DFT results

[LDA] HgS2SeZn2 (Cm): hole effective mass (harmonic mean over directions) = 0.190 m_e, Voigt–Reuss–Hill shear modulus = 27.42 GPa, aggregate Young's modulus Y (VRH) = 73.29 GPa, Poisson's ratio ν_H in the Hill approximation = 0.337, longitudinal sound speed in the polycrystalline material = 4.252 km/s
[SevenNet-l3i5 (machine-learned potential)] Cu2Pt (I4/mmm): mean atomic volume = 13 Å3/atom
[GGA-PBE] Al2O3 (R-3): theoretical minimum direct band gap = 5.628 eV [expt.: Al2O3 (α, R-3c): band gap = 8.7 eV (single crystal)]
[r2SCAN+D3(BJ)] Ga8Se5S3 (Cm), -2.4% biaxial strain in the (100) plane: maximum distance from S to its first-shell neighbors = 2.325 Å, lattice strain perpendicular to the (100) planes = 1.401 %
[rVV10] S3Sb2 (R-3m), ε_biax = -1.5% in the (0001) plane: theoretical minimum direct band gap = 0.336 eV [expt.: unstrained S3Sb2 (Pnma): smallest direct gap = 1.72 eV (single crystal, direct, optical absorption)]
[PET-OMAD-S+D3(BJ) (machine-learned potential)] monoclinic InSe (C2/m): mean atomic volume = 24 Å3/atom
[r²SCAN] BaHfO6SnSr (F-43m): mass per unit volume = 7.334 g/cm^3, average distance from each atom to its closest neighbor = 2.227 Å, lattice parameter a = 8.242 Å, average distance from the Sn site to its 6 nearest neighbors = 2.054 Å
[MACE-MPA-0 (machine-learned potential)] ordered In0.2Ga0.8P0.8Sb0.2 (R3m): mean atomic volume = 24 Å3/atom
[r²SCAN] HgP2Rb4 (R-3m), same cell size and shape as K4HgP2: hole effective mass (harmonic mean over directions) = 1.550 m_e
[GGA-PBE] Al2CuIrSc4 (R-3m), ε_biax = +0.5% in the (0001) plane: lattice strain perpendicular to the (0001) planes = -0.241 %
[HSE06@PBE] Sb2Te3, 2D sheet, uniaxial ε = -0.8% along the shortest lattice translation: theoretical band gap = 1.0 eV
[GGA-PBE] FeMo (Cmme), uniaxial strain ∥ [100]: +2%, transverse dimensions constant: net magnetic moment μ = 1.1 Bohr magnetons per atom
[GGA-PBEsol] NbO8SbSc2 (Cm): bulk modulus K = 157 GPa
[GGA-PBE] AuGaAl (F-43m), +4.5% biaxial strain in the (001) plane: density of states within about 0.2 eV of the Fermi energy = 0.322 states/eV per atom, average v_F = 10.17 10⁵ m/s
[LDA] wurtzite SeZn (P63mc): bulk modulus K = 69 GPa [expt.: SeZn (F-43m): bulk modulus = 64.57 GPa]
[PET-OMat-S (machine-learned potential)] CTiW (P3m1): bulk modulus K = 224 GPa
[GLLB-SC] InGa5Al2N8 (I-4m2), +1% biaxial strain in the (001) plane: electron band mass = 0.20 m_e
[rSCAN] YInAlN3 (Imm2): mean atomic volume = 12 Å3/atom
[LAK] ordered Zr0.5Ti0.5O2 (Cmmm), ε_biax = -0.8% in the (100) plane: theoretical band gap = 2.7 eV [expt.: unstrained Zr0.5Ti0.5O2 (alloy, Pbcn): band gap = 3.65 eV (diffuse reflectance at room temperature)]
[r²SCAN] GaO4P (I-4), +2.4% axial strain in the [110] direction: c = 7.355 Å, mass per unit volume = 3.001 g/cm^3, average distance from each atom to its closest neighbor = 1.580 Å, shortest P nearest-neighbour distance = 1.531 Å, maximum distance from P to its first-shell neighbors = 1.532 Å, mean transverse normal strain = -0.392 % [expt.: unstrained GaO4P (α-quartz homeotype, P3121): density = 3.57 g/cm³ (single crystal, 298 K)]
[GGA-PBEsol] ordered In0.6Ga0.4N (Cm), +0.75% axial strain in the [010] direction: lattice parameter a = 11.26 Å, cell parameter along the b axis = 3.399 Å, c = 8.291 Å, mass per unit volume = 6.682 g/cm^3, average distance from each atom to its closest neighbor = 2.009 Å, shortest In nearest-neighbour distance = 2.135 Å
[EAM (force field)] Co3Fe3Ni4Pd2 (Cm): mean atomic volume = 12 Å3/atom
[GGA-PBE] BeCo2Ti (Fm-3m): mass per unit volume = 6.671 g/cm^3, average distance from each atom to its closest neighbor = 2.417 Å, lattice parameter a = 5.583 Å, average distance from the Be site to its 8 nearest neighbors = 2.417 Å
[PBEsol+D3(BJ)] ordered Cd0.5Mg0.5Se (P3m1): theoretical minimum direct band gap = 1.550 eV